Simulation summary

| formula | space group | case | theory | remark | result | measured |
|---|---|---|---|---|---|---|
| NiMn2O8 | - | substitutional Tc on the Mn site (TcMn) in a sheet, 1 out of 6 | GAM | - | calculated widest gap near the Fermi level 0.709 eV; calculated gap between filled and empty levels 0.709 eV | - |
| monoclinic CuLi5O4 | C2/m | neutral Li on the Cu site (LiCu), 40 atoms/cell | HISS | doubtful | calculated widest gap near the Fermi level 2.790 eV | - |
| Ca4Al6O13 | I-43m | - | DD-RSH-CAM | - | calculated widest gap near the Fermi level 7.989 eV; calculated gap between filled and empty levels 7.989 eV | - |
| tetragonal HgCd3Te4 | P-4m2 | substitutional Se on the Te site (SeTe) (next to 2 Cd and 2 Hg), with 25% selenium | LAK | - | calculated widest gap near the Fermi level 0.740 eV; calculated gap between filled and empty levels 0.740 eV | Cd0.75Hg0.25Te (alloy, F-43m): optical gap = 1.15 eV (film, electrodeposited as x = 0.72, annealed at 300 C with Hg loss, optical absorption) |
| orthorhombic AgNa2P | Cmcm | - | HSE06 | - | calculated widest gap near the Fermi level 1.279 eV; calculated gap between filled and empty levels 1.279 eV | - |
| monoclinic ZnP2 | - | substitutional Hg on the Zn site (HgZn) (site 2 of 2), 1 out of 16 | HSE06 | doubtful: the cell isn't fully relaxed | calculated widest gap near the Fermi level 1.421 eV; calculated gap between filled and empty levels 1.421 eV | undoped ZnP2 (beta, monoclinic, P21/c): band gap = 1.6 eV (exciton optical spectroscopy) |
| tetragonal Ag2MgSiSe4 | I-42m | substitutional Cu on the Ag site (CuAg), with 10% copper | optB88-vdW | - | calculated widest gap near the Fermi level 0.731 eV; calculated gap between filled and empty levels 0.731 eV | - |
| kesterite SnCu2MgSe4 | - | substitutional Ga on the Sn site (GaSn), 1 out of 4 | HSE06 | - | calculated widest gap near the Fermi level 1.139 eV; calculated gap between filled and empty levels 0.000 eV | - |
| tetradymite-type Sb2SeTe2 | - | - | r²SCAN0 | - | calculated widest gap near the Fermi level 0.550 eV; calculated gap between filled and empty levels 0.550 eV | band gap = 0.34 eV (296 K, optical transmission) |
| trigonal Fr3HCl2 | P-3m1 | substitutional Rb on the Fr site (RbFr) (next to 3 Cl and 3 H), 1 out of 12 | r²SCAN | - | calculated widest gap near the Fermi level 3.070 eV; calculated gap between filled and empty levels 3.070 eV | - |
| B1 YN | - | substitutional F on the N site (FN), with 3.7% fluorine | HSE06 | - | calculated widest gap near the Fermi level 1.094 eV; calculated gap between filled and empty levels 0.000 eV | undoped YN (Fm-3m): band gap = 1.5 eV |
| tetragonal Ta2MgO6 | P4_2/mnm | substitutional Ge on the Mg site (GeMg), 1 out of 4 | PBEsol | - | calculated widest gap near the Fermi level 1.077 eV; calculated gap between filled and empty levels 1.077 eV | undoped Ta2MgO6 (P42/mnm): band gap = 4.28 eV (absorption edge in optical transmission) |
| monoclinic Cu2Sc3CsTe6 | C2/m | neutral Cu vacancy (VCu), 36 atoms/cell | SOGGA11 | - | calculated widest gap near the Fermi level 0.233 eV; calculated gap between filled and empty levels 0.000 eV | - |
| trigonal Cd2MgS2Te | P3m1 | - | HSE06 | - | calculated widest gap near the Fermi level 1.025 eV; calculated gap between filled and empty levels 1.025 eV | - |
| orthorhombic ZnMg5N4 | Pmmn | substitutional C on the N site (CN) (6-fold site), 1 out of 16 | HSE06 | - | calculated widest gap near the Fermi level 1.538 eV; calculated gap between filled and empty levels 1.538 eV; net spin moment of the cell 1 μB; largest spin moment on one atom 0.325 μB | - |
| hexagonal Ta2Ba4O9 | P6_3/m | substitutional Ca on the Ta site (CaTa), 1 out of 4 | PBEsol | - | calculated widest gap near the Fermi level 2.836 eV; calculated gap between filled and empty levels 0.112 eV | - |
| monoclinic MgCaF4 | C2/c | - | r²SCAN+D3(BJ) | - | calculated widest gap near the Fermi level 7.901 eV; calculated gap between filled and empty levels 7.901 eV | - |
| orthorhombic BaSi2 | Pnma | substitutional Ir on the Si site (IrSi) (site 2 of 3), 1 out of 16 | HSE06 | - | calculated widest gap near the Fermi level 0.280 eV; calculated gap between filled and empty levels 0.000 eV | undoped BaSi2 (orthorhombic BaSi2 type, Pnma): band gap = 1.3 eV (300 K, indirect) |
| MgCd3SeTe3 | Amm2 | neutral Se vacancy, 32-atom cell | DSH | - | calculated widest gap near the Fermi level 2.259 eV; calculated gap between filled and empty levels 2.259 eV | - |
| Mg2GaPN4 | Pmn21 | - | HSE06 | - | calculated widest gap near the Fermi level 4.063 eV; calculated gap between filled and empty levels 4.063 eV | - |
| triclinic Ga6InSb7 | P1 | neutral Sb vacancy (VSb) (site 5 of 7), 28 atoms/cell | r²SCAN+D3(BJ) | - | calculated widest gap near the Fermi level 0.250 eV; calculated gap between filled and empty levels 0.000 eV | - |
| Pb2CdS3 | P-3m1 | Te substituting for S (next to 3 Cd and 3 Pb), 1 in 27 | DD-r²SCANH | - | calculated widest gap near the Fermi level 1.415 eV; calculated gap between filled and empty levels 1.415 eV | - |
| tetragonal AlGa2InAs4 | I-42m | - | LDA+SOC | - | calculated widest gap near the Fermi level 0.202 eV; calculated gap between filled and empty levels 0.202 eV | - |
| orthorhombic ZnK2Po2 | Ibam | neutral Zn vacancy (VZn), 30 atoms/cell | HSE06 | doubtful | calculated widest gap near the Fermi level 1.035 eV | - |